First-principles data

| Crystal | Symmetry | System | Method | Mean atomic volume [A^3/atom] | experiment |
|---|---|---|---|---|---|
| CsCl-type CoSi | - | +3.6% equibiaxial strain in (111) | PET-OMat-S (machine-learned potential) | 11 | - |
| LaNaO6Ti2 | P4/mmm | - | GGA-PBEsol | 12 | - |
| Cu3Ir3Ta2 | P-4m2 | pressurized to 15 GPa | GGA-PBE | 14 | - |
| Ti7C2N5 | C2/m | C2/m order with 52% unlike pairs | GGA-PBEsol | 9 | - |
| alpha-B6O | - | +0.8% uniaxial strain parallel to [1-100] | r2SCAN+rVV10 | 7 | unstrained B6O (R-3m): volume 7.37 Å³/atom (diffraction) |
| CsSr4 | R-3m | - | PET-OMAD-S (machine-learned potential) | 57 | - |
| MoSe3TeW | P3m1 | -1.6% uniaxial strain parallel to [0001] | PET-OMAD-S+D3(BJ) (machine-learned potential) | 20 | - |
| CuGaN2Rb | P-4m2 | +1% uniaxial strain parallel to [001] | GGA-PBE | 18 | - |
| AgB4Ge | Pmmm | - | GGA-PBE | 11 | - |
| LiNaO4Ti2 | C2/m | -1% equibiaxial strain in (001) | MACE-MPA-0 (machine-learned potential) | 10 | - |
| CrMoN2 | Pmm2 | -0.5% biaxial strain in the (001) plane | GGA-PBE | 9 | - |
| NbW | Cmmm | - | GGA-PBEsol | 16 | - |